Calculated properties

With PBE+U, we obtain for Gd4Ni13C4 (Cmmm) a volume per atom of 13.1 Å³/atom.
Calculations on CoAuSe2 (Amm2, #38) with DFT-PBEsol (remark: doubtful) yield a D(E) averaged from about 0.4 eV below to about 0.4 eV above EF of 0.815 states/eV per atom and a maximum atom-resolved spin moment of 1.673 μ_B.
Calculations on chalcopyrite AgGaS2 (I-42d) (+2% biaxial strain in the (001) plane) with PET-OMAD-S+D3(BJ) (machine-learned potential) yield a volume per atom of 20.4 Å³/atom. When unstrained AgGaS2 (I-42d) is measured, the volume is 21.30 Å³/atom (diffraction).
With DFT (LDA), we obtain for a sheet of Sc2Ge2Se5 an ionization energy of 5.87 eV.
Calculations on Hg2SSe (P-4m2) (+1% biaxial strain in the (001) plane, other dimensions held) with MACE-MPA-0 (machine-learned potential) yield a lowest Γ-point phonon frequency excluding acoustic modes (imaginary reported as negative) of 18.76 cm-1.
Calculations on Mg4ZnO5 (I4/m) (-2% biaxial strain in the (001) plane) with DFT-PBEsol yield an out-of-plane strain ε⊥ for the (001) orientation of 1.542 %.
With DFT-PBEsol, we obtain for MnPtNi6 (P4/mmm) a volume per atom of 11.2 Å³/atom.
With PET-OMat-S (machine-learned potential), we obtain for Al2WTi (I4/mmm, #139) (remark: without LO-TO splitting) a highest phonon wavenumber at q = 0 (without LO–TO splitting) of 336 cm-1.
Calculations on Nb2TaN3 (P-6m2, #187) with DFT-PBEsol yield a D(E) averaged from about 0.2 eV below to about 0.2 eV above EF of 0.092 states/eV per atom.
Calculations on SnHfGe2O8 (Cmmm, #65) with SevenNet-0 (machine-learned potential) yield a lowest Γ-point phonon frequency excluding acoustic modes (imaginary reported as negative) of 97.67 cm-1.
Calculations on CuPt (Cmmm, #65) with DFT-PBE yield a volume per atom of 14.2 Å³/atom.
With DFT-r2SCAN, we obtain for Cu4PtPdCo2 (P4mm, #99) a total magnetic moment per atom of 0.51 μ_B/atom.
With PET-OMat-S (machine-learned potential), we obtain for WSnAg2O6 (R-3, #148) a bulk modulus B of 162 GPa.
Calculations on GaN (P6_3/mmc, #194) with LAK yield a calculated direct band gap of 2.370 eV. Measurements on GaN (P63mc) find a band gap of 3.34 eV.
Calculations on Co4Ni3Cu (Pmmm) with r2SCAN+rVV10 yield a D(E) averaged from about 0.2 eV below to about 0.2 eV above EF of 0.685 states/eV per atom, a DOS spin polarization near EF of -59.90 % and a maximum atom-resolved spin moment of 1.946 μ_B.
With SevenNet-0 (machine-learned potential), we obtain for PtIn2 (Fm-3m) (at 4 GPa) a volume per atom of 21.8 Å³/atom. Experimentally, PtIn2 (Fm-3m) at ambient pressure has a volume of 21.37 Å³/atom (diffraction).
With DFT-PBE, we obtain for PtGe (P213) a D(E) averaged from about 0.2 eV below to about 0.2 eV above EF of 0.309 states/eV per atom.
With DFT-PBE, we obtain for Nb3CN2 (P-6m2, #187) (-4.5% biaxial strain in the (0001) plane) a volume per atom of 10.3 Å³/atom.
With PBE+D3, we obtain for A-type Lu2O3 (P-3m1) (-0.75% biaxial strain in the (0001) plane) (remark: without LO-TO splitting) a highest phonon wavenumber at q = 0 (without LO–TO splitting) of 536 cm-1. Experiment gives unstrained Lu2O3 (Ia-3) a highest zone-centre phonon of 612 cm⁻¹ (Raman).
With GW (G0W0 from PBE), we obtain for HfSnO4 (Cmmm, #65) (on the lattice of SnGeO4) a calculated direct band gap of 5.130 eV.
With DFT-r2SCAN, we obtain for TaNb3O8 (C222, #21) (at 4 GPa) (remark: doubtful: the average over energy may be far from the value at the Fermi level itself, and can even change the other way) a D(E) averaged from about 0.4 eV below to about 0.4 eV above EF of 0.175 states/eV per atom.
With HSE06@PBE, we obtain for a sheet of WSSe (remark: doubtful) an EA of 2.87 eV.
Calculations on Hg2NBr (R3m, #160) (at 2 GPa) with PET-OMat-S+D3(BJ) (machine-learned potential) (remark: without LO-TO splitting) yield a highest phonon wavenumber at q = 0 (without LO–TO splitting) of 452 cm-1.
With DFT-PBEsol, we obtain for TaBiCa2O6 (P2_1/c, #14) (at 16 GPa) a largest Bi–ligand distance in the first coordination shell of 2.201 angstrom and a relative volume change of -10.45 %.
With DFT-r2SCAN, we obtain for wurtzite CdO (P63mc) (+2% biaxial strain in the (11-20) plane) an energy difference ΔE with respect to the unstrained lattice of 3.100 meV/atom and a mean in-plane stress (negative in compression) of 1.637 GPa.
With DFT-PBE, we obtain for FeMnCs2S4 (Imm2, #44) (-3% biaxial strain in the (001) plane) (remark: not the ground state) a total magnetic moment per atom of 0.54 μ_B/atom.
With MACE-MPA-0 (machine-learned potential), we obtain for AlInCoRu (P4mm, #99) a formation energy per atom of -0.21 eV/atom.
Calculations on rock-salt SnTe (Fm-3m, #225) (-2% biaxial strain in the (110) plane) with DFT-PBEsol (remark: without LO-TO splitting) yield a highest phonon wavenumber at q = 0 (without LO–TO splitting) of 59 cm-1. Experimentally, unstrained SnTe (rock salt, Fm-3m) has a zone-centre TO phonon of 3.2 meV, or 25.8 cm⁻¹ (4 K).
Calculations on PtZrS2Se2 (C2/m, #12) (+1% biaxial strain in the (100) plane) with CHGNet 0.3.0+D3(BJ) (machine-learned potential) yield a volume per atom of 20.4 Å³/atom.
Calculations on FeScSr3O6 (R-3c, #167) with DFT-r2SCAN yield a total magnetic moment per atom of 0.00 μ_B/atom.
Calculations on NiCoHfSi2 (I-4m2, #119) (+1.2% biaxial strain in the (001) plane) with DFT-PBEsol yield an a-axis lattice constant of 3.735 angstrom, a cell length c of 9.557 angstrom, a mass density of 8.775 g cm⁻³, an avg. NN distance rNN of 2.370 angstrom, a shortest center-to-vertex distance in the Co coordination polyhedron of 2.242 angstrom and a largest Co–ligand distance in the first coordination shell of 2.242 angstrom.
With MACE-MPA-0 (machine-learned potential), we obtain for Sn4Ni3Co (P2/m, #10) (remark: without LO-TO splitting) a highest phonon wavenumber at q = 0 (without LO–TO splitting) of 236 cm-1.